{"formula": "YThBi4", "sg": "P4mm", "case": "(111) surface", "xc": "r2SCAN+rVV10", "surface energy γ [J/m²]": 0.76}
{"formula": "BiZnO2Cl(100) slab", "sg": "No. 11", "xc": "band alignment in G0W0 (on r2SCAN's bands)", "ionization energy (G0W0) [eV]": 8.21, "depth of the G0W0 conduction band minimum below the vacuum level at the most stable surface [eV]": 2.98}
{"formula": "ZrP2S6", "sg": "P42/m", "xc": "G₀W₀@r2SCAN", "bandgap calculated with G0W0 [eV]": 2.85}
{"formula": "Sc3Mg2Hf2Al13", "sg": "P4/mmm", "xc": "r2SCAN", "ΔHf [eV atom⁻¹]": -0.41}
{"formula": "ThW2O8", "sg": "I4/m", "xc": "r2SCAN with spin-orbit coupling", "VB-edge spin splitting Δv from r2SCAN [meV]": 0.000, "valence-band-edge Rashba constant calculated with r²SCAN [eV Å]": 0.00, "conduction-band-edge spin splitting calculated with r²SCAN [meV]": 0.000, "Rashba parameter at the conduction band minimum (r2SCAN) [eV Å]": 0.00, "valence-band-edge valley splitting calculated with r²SCAN [meV]": 0.000}
{"formula": "BaPb3(111) slab", "sg": "No. 221", "xc": "PBE", "workfunction [eV]": 2.97}
{"formula": "CaLa2S3F2(001) slab", "sg": "No. 139", "case": "another cut", "xc": "r2SCAN", "remark": "perhaps lowered by a distortion", "surface energy γ [J/m²]": 0.63}
{"formula": "Tl3GaS3", "sg": "No. 14", "xc": "HSE06", "calculated smallest direct band-gap energy Eg,dir [eV]": 2.37}
{"formula": "LiCaPtSb(331) slab", "sg": "No. 216", "xc": "r2SCAN", "surface energy γ [J/m²]": 0.52}
{"formula": "Tm2MgNi4In", "sg": "No. 25", "xc": "PBEsol", "mass per unit volume [g/cm³]": 8.80, "DOS at the Fermi level [per eV per atom]": 0.65}
{"formula": "ThOI2", "sg": "No. 12", "xc": "r2SCAN+rVV10", "ΔHf [eV atom⁻¹]": -2.46, "lab value": "ThOI2 (phase not stated): formation enthalpy -237.6 kcal/mol (298 K)"}
{"formula": "Th2Au", "sg": "No. 140", "xc": "r2SCAN", "magnetization M [Bohr magnetons per atom]": 0.00}
{"formula": "NiTi2S4(103) slab", "sg": "No. 12", "xc": "r2SCAN+rVV10", "workfunction [eV]": 5.18}
{"formula": "fourfold vacancy beside Al in HfO2, 3 nm on 1.4 nm of SiO2 with a dipole of +0.4 V", "xc": "Our DFT code (r2SCAN, Freysoldt)", "log10 of the threshold voltage shift in mV": -0.434, "log10 gate leakage (A/cm^2)": -3.93, "log10 of the RTN magnitude in µV": 2.69}
{"formula": "baddeleyite-type NbON", "sg": "No. 14", "xc": "r2SCAN+D4", "mass per unit volume [g/cm³]": 6.39, "E_compound − E_competing phases [meV/atom]": -78}
{"formula": "Si: the Si(001) surface with 1 C, 2 Ge and 1 H added, structure 34aa2a", "xc": "Our DFT code (PBEsol)", "energy difference ΔE with respect to the starting configuration [eV]": -0.68}
{"formula": "PtHg", "sg": "No. 166", "xc": "r2SCAN+rVV10", "magnetization M [Bohr magnetons per atom]": 0.00}
{"formula": "GaAsO4", "sg": "No. 14", "xc": "r2SCAN+rVV10", "ΔHf [eV atom⁻¹]": -1.71, "lab value": "GaAsO4 (P3121): formation enthalpy -240.6 kcal/mol (298 K)"}
{"formula": "Hf2CuSb3", "sg": "No. 115", "xc": "the learned potential PET-MAD, at its own relaxed structure and not DFT's", "MLIP-relaxed volume [Å^3/atom]": 21.83, "formation energy from a machine learning potential at its own optimized geometries [eV atom⁻¹]": -0.384, "energy relative to competing phases from a machine-learning potential at its own optimized geometries [meV/atom]": 59, "lab value": "volume 22.03 Å³/atom (diffraction)"}
{"formula": "Be(110) slab", "sg": "No. 229", "xc": "r2SCAN", "workfunction [eV]": 5.11, "lab value": "Be (P63/mmc): work function 4.98 eV (thermionic)"}
{"formula": "Ge, doped with 10^19.63 cm⁻³ Ga, grown at 850 °C", "xc": "Our DFT code (r2SCAN)", "remark": "an upper limit", "decimal logarithm of the compensation charge density in cm⁻³": 12}
{"formula": "TlBiMoO6", "sg": "No. 42", "xc": "r2SCAN+U", "ΔHf [eV atom⁻¹]": -1.45}
{"formula": "CaNpO4", "sg": "No. 12", "xc": "r2SCAN", "mass per unit volume [g/cm³]": 7.42, "E_compound − E_competing phases [meV/atom]": 21, "cohesive energy (E_coh) [eV atom⁻¹]": 6.20}
{"formula": "HfN-gated stack (high-k: 2.2 nm HfO2, IL: 0.5 nm SiO2) incorporating 2 C and 1 N (O plane) along with 3 C and 1 empty site(s) (second plane)", "xc": "PBEsol interface line-up with HSE06 oxide band edges", "effective workfunction [eV]": 4.08}
{"formula": "NC–Si–NH–Si(O)–F surface dimer under −2% strain", "xc": "Quantum ESPRESSO (PBE, equivalent core)", "N 1s CLS [eV]": -1.20, "Si 2p binding energy shift of the left atom [eV]": 1.42}
{"formula": "Rh/Ge(110) interface with an interlayer of 3 atomic layers of AlP", "xc": "Our DFT code (r2SCAN)", "n-type Schottky barrier height [eV]": 0.952}
{"formula": "Gd3Sc3Pd2Pt", "sg": "P-62m", "xc": "r2SCAN", "ΔHf [eV atom⁻¹]": -0.72}
{"formula": "BaPaOsIr", "sg": "Pmmn", "xc": "r2SCAN", "calculated band gap Eg [eV]": 0.00}
{"formula": "Cs2Zn3S4", "sg": "P42/mcm", "xc": "r2SCAN", "ΔHf [eV atom⁻¹]": -1.14}
{"formula": "Li2MgCl4", "sg": "No. 74", "xc": "r2SCAN+rVV10", "ΔHf [eV atom⁻¹]": -2.17}
{"formula": "MgZnSnSe4", "sg": "I-4", "case": "(110) surface", "xc": "r2SCAN+rVV10", "semilocal ionisation potential IP = E_vac − EV [eV]": 6.37, "electron affinity χ from a semilocal functional [eV]": 4.97}
{"formula": "ZrSnS4", "sg": "P-3m1", "xc": "r2SCAN+rVV10", "mass per unit volume [g/cm³]": 4.09, "E_compound − E_competing phases [meV/atom]": 0, "cohesive energy (E_coh) [eV atom⁻¹]": 4.78}